DFT results

## Bi10Se3 in R-3m, rhombohedral
r²SCAN+rVV10 results
shear modulus of elasticity: 19 GPa
elastic modulus (E): 48 GPa

## ErMn2O5 in Pbam
r²SCAN results
bulk modulus K: 186 GPa

## Mg2Ni8PdPr(11-20) surface in R-3m, rhombohedral
r²SCAN results
WF: 3.86 eV

## samarium tritelluride (SmTe3) in Cmcm, orthorhombic
r²SCAN+D4 results
energy barrier for interlayer sliding: 3.24 meV Å⁻²
barrier height for layer gliding (at the higher-barrier gap where there are two): 3.24 meV Å⁻²

## Cu4P8Si in I4_1/a, tetragonal
PBEsol results
bulk modulus K: 103 GPa

## Ba3Hf2Se7 in I4/mmm, tetragonal
r²SCAN results
remark: no self-trapped carrier was found
energy gain on self-trapping of an excess electron: 0.00 eV
electron self-trapping energy at a metal or metalloid site: 0.00 eV

## Cd3KRh(010) surface in Imma, orthorhombic
r²SCAN results
surface energy per unit area: 0.62 J/m²

## AuCeZn in Pnma, orthorhombic
r²SCAN results
calculated density: 10.15 g/cm3
energy above the convex hull of competing phases: -31 meV atom⁻¹
cohesion energy: 3.64 eV/atom
density of states at the Fermi energy: 0.58 per eV per atom

## BaZn2As2 in P-3m1
HSE06 results
calculated band-gap energy: 0.95 eV
lab value: BaZn2As2 (tetragonal ThCr2Si2-type (beta), I4/mmm): band gap = 0.23 eV (ceramic, four-probe dc conductivity)

## BiCaO5Ta in P2_1/c, monoclinic
HSE06 results
calculated band-gap energy: 3.78 eV

## NO3PSr2 in Pnma, orthorhombic
an optimally tuned hybrid (PBE-based, with a spin-orbit correction) results
calculated energy difference ΔE_g between the smallest direct and fundamental band gaps using the optimally tuned (OT) hybrid: 0.02 eV

## Zr3Al3C in Fd-3m, interstitial S
r²SCAN results
relaxation volume of one S interstitial: 9.1 Å3
ΔM_tot of the cell on adding one S atom: 0.00 Bohr magnetons

## Ca2GeLaN(001) surface in P4/mmm, tetragonal
r²SCAN+rVV10 results
surface energy per unit area: 1.06 J/m²

## CaTa2O6 in Pnma
r²SCAN results
calculated density: 7.41 g/cm3
energy above the convex hull of competing phases: -29 meV atom⁻¹
cohesion energy: 7.18 eV/atom

## 3R-niobium diselenide
r²SCAN+rVV10 results
formation energy: -1.01 eV/atom

## Bi3F5O2 in Pnma, orthorhombic
r²SCAN results
net magnetic moment μ: 0.00 μB per atom